{"formula": "In2B3N5", "sg": "Imm2, no. 44", "xc": "DFT-PBEsol", "cell volume per atom [Å³/atom]": 9}
{"formula": "epsilon-titanium monoxide", "xc": "DFT-PBEsol", "cell volume per atom [Å³/atom]": 10, "lab value": "TiO (Fm-3m): volume 9.89 Å³/atom (diffraction)"}
{"formula": "InGaAlSb3", "sg": "Imm2, no. 44", "xc": "PET-MAD-S 1.6+D3(BJ) (machine-learned potential)", "cell volume per atom [Å³/atom]": 31}
{"formula": "Ru2Rh", "sg": "Cmcm, no. 63", "xc": "DFT-PBEsol", "cell volume per atom [Å³/atom]": 13}
{"formula": "In5GaAl3Sb3As6", "sg": "P31m", "xc": "PET-OMAD-S (machine-learned potential)", "cell volume per atom [Å³/atom]": 28}
{"formula": "WSiGe", "sg": "Pmmn, no. 59", "xc": "DFT-PBE", "cell volume per atom [Å³/atom]": 15}
{"formula": "Pb4S2SeTe", "sg": "C2/m, no. 12", "xc": "PET-OMat-S (machine-learned potential)", "cell volume per atom [Å³/atom]": 30}
{"formula": "3C-SiC", "sg": "F-43m", "xc": "DFT-PBEsol", "cell volume per atom [Å³/atom]": 10, "lab value": "volume 10.35 Å³/atom (diffraction)"}
{"formula": "SnGe3S5Se3", "sg": "Cm, no. 8", "xc": "DFT-PBEsol", "cell volume per atom [Å³/atom]": 21}
{"formula": "cadmium oxide (CdO)", "sg": "P42/mnm, no. 136", "xc": "r²SCAN+rVV10", "cell volume per atom [Å³/atom]": 17, "lab value": "CdO (Fm-3m): volume 12.94 Å³/atom (diffraction)"}
{"formula": "tetragonal zirconium oxysulfide", "sg": "P4/nmm, no. 129", "xc": "DFT (r2SCAN)", "cell volume per atom [Å³/atom]": 14, "lab value": "ZrOS (P213): volume 15.40 Å³/atom (diffraction)"}
{"formula": "ZnSiBi2", "sg": "R3m, no. 160", "xc": "PET-MAD-S 1.6 (machine-learned potential)", "cell volume per atom [Å³/atom]": 31}
{"formula": "ZrSnGeSiO8", "sg": "I-4, no. 82", "xc": "MACE-MPA-0 (machine-learned potential)", "cell volume per atom [Å³/atom]": 11}
{"formula": "Mg3Zn2CdTe6", "sg": "P31m, no. 157", "xc": "DFT (r2SCAN)", "cell volume per atom [Å³/atom]": 32}
{"formula": "FeNi", "sg": "R-3m", "xc": "EAM (force field)", "cell volume per atom [Å³/atom]": 11, "lab value": "FeNi (P4/mmm): volume 11.49 Å³/atom (diffraction)"}
{"formula": "WMoN", "sg": "I-4m2, no. 119", "xc": "SevenNet-l3i5 (machine-learned potential)", "cell volume per atom [Å³/atom]": 12}